Calculated properties

Ba₂CaIn₂Sb₄ in C2/m, (010) surface, 7.7 Å thick film
functional: r²SCAN
γ_surf: 0.57 J m-2

YNi3Si3 in I4/mmm, Au substituting for Ni (5-fold site), 1 in 12
functional: GGA-PBEsol
substitution energy: 1.11 eV

strontium trisulfide in P-42₁m, (100) surface, 13.3 Å thick film
functional: mBEEF
E_vac − E_CBM: 3.78 eV

V₃GaC in Cmcm, (110) surface, 5.7 Å thick film
functional: GGA-PBEsol
work function Φ: 3.76 eV

ZrTi4 in I4/m, (110) surface, 13.9 Å film
functional: optB88-vdW
remark: doubtful: it includes the strain energy of another functional's geometry
γ_surf: 2.10 J m-2

BaGeAs₂ in I-42d, (110) surface, 13.2 Å thick film
functional: GGA-PBEsol
ionization potential: 3.88 eV

Sr₄CaS₅ in I4/mmm, neutral H interstitial (Hᵢ), 30 atoms/cell
functional: r²SCAN
total magnetic moment per cell: 1 μ_B

TaPdCu₄ in F-43m, Pt incorporated on the Pd sublattice (Pt_{Pd}), 1 out of 4
functional: BLYP
remark: doubtful: it includes the strain energy of another functional's geometry
substitution energy: -0.47 eV

K₃Ag₃As₂ in R-3m
functional: r²SCAN
remark: doubtful: two programs disagree under PBEsol
V/N: 27.6 Å³/atom
experimental value: volume = 27.64 Å³/atom (diffraction)

MgGeP2 in I-42d, In substituting for Ge, 1 in 10
functional: HSE06
calculated largest energy gap near the Fermi level: 2.122 eV
calculated energy of the lowest unoccupied state relative to the highest occupied state: 0.000 eV
experimental value: undoped MgGeP2 (sphalerite, F-43m): band gap = 2.0 eV

Hg3Zn2Te5 in R3m, (11-20) surface, 6.7 Å film
functional: r²SCAN
E_vac − E_CBM: 3.91 eV

LiNbO2 in P63/mmc, Mg substituting for Li, 1 in 8
functional: LDA
calculated largest energy gap near the Fermi level: 1.619 eV
calculated energy of the lowest unoccupied state relative to the highest occupied state: 0.000 eV